DFT results

Calculations on BeZnSe2 (P-4m2) (-2% uniaxial strain along [001]) with B1WC yield a theoretical band gap of 3.40 eV. With AM05, we obtain for Cu1 F6 Sn1 (P-1) (remark: doubtful) a volume of 12.7 Å³/atom. Experiment gives it a volume of 13.44 Å³/atom (diffraction). Calculations on ordered K0.5Na0.5AgSe (P-3m1) with PBEsol+D3 yield a volume of 22.9 Å³/atom. With r2SCAN+D4, we obtain for Au1 La1 O1 (P4/nmm) a volume of 20.4 Å³/atom. With HSE, we obtain for Au2 Se1 Te2 (C2/m) a formation energy of 0.07 eV/atom. Calculations on Ru6 Ta1 W1 (P-6m2) with PBEsol+DMFT yield a largest lasting moment of a d shell in the paramagnet of 0.134 μB, a largest instantaneous moment of a d shell of 1.545 μB and a mass enhancement of the quasiparticles of 1.133. Calculations on HfRuIrAl (F-43m) with mBEEF (remark: doubtful: the gap is so narrow that the bands may be inverted) yield an electron effective mass of 0.23 m_e. Calculations on TaGe (Fdd2) with r²SCAN yield a density of states within about 0.4 eV of the Fermi level of 0.762 states/eV per atom.